DFT results

| Crystal | Symmetry | Case | Method | Volume per atom [Å³ per atom] | experiment |
|---|---|---|---|---|---|
| Cs2SrV4O12 | P4/mmm | - | DFT-PBEsol | 18.3 | volume = 18.40 Å³/atom (diffraction) |
| GeBi2Sb2S7 | P3m1 | - | rVV10 | 25.1 | - |
| YFe₂ZnP₃ | Cmcm | - | DFT-PBE | 17.4 | - |
| β-Fe₂PO₅ | I4₁/amd | - | DFT (r2SCAN) | 11.1 | volume = 11.08 Å³/atom (293 K, diffraction) |
| Co₂Ni₂SiGe₃ | Pm | +1.6% biaxial strain in the (001) plane | DFT-PBEsol | 12.8 | - |
| Co₂Ni₃Si₁₀ | Immm | +3% uniaxial strain along [100] | DFT-PBEsol | 12.9 | - |
| HfZrCu₂Si₄ | P4mm | +2% biaxial strain in the (001) plane | DFT-PBE | 15.8 | - |
| Pb₂FeNbO₆ | Fm3̄m | no spin | DFT-PBE | 12.4 | - |
| Cd₂SeTe | R3m | - | Stillinger-Weber (force field) | 30.7 | - |
| NbRu₂Ir | Fm3̄m | - | DFT-PBE | 15.2 | - |
| WPtS4 | P2/m | at 1.5 GPa | vdW-DF-cx | 17.8 | - |
| Cs₂CdS₂O₆ | R3̄m | - | BLYP | 18.8 | - |
| cubic lutetium oxide | - | - | SevenNet-l3i5 (machine-learned potential) | 13.9 | volume = 14.04 Å³/atom (diffraction) |
| ZrWGa₆ | C2/m | -1% biaxial strain in the (010) plane | MACE-MPA-0 (machine-learned potential) | 16.0 | - |
| argutite (germanium dioxide) | - | - | MACE-MPA-0+D3(BJ) (machine-learned potential) | 9.6 | volume = 9.26 Å³/atom (diffraction) |
| Ga2PAs | Pmn21 | +1% biaxial strain in the (001) plane | PET-OMat-S (machine-learned potential) | 22.5 | - |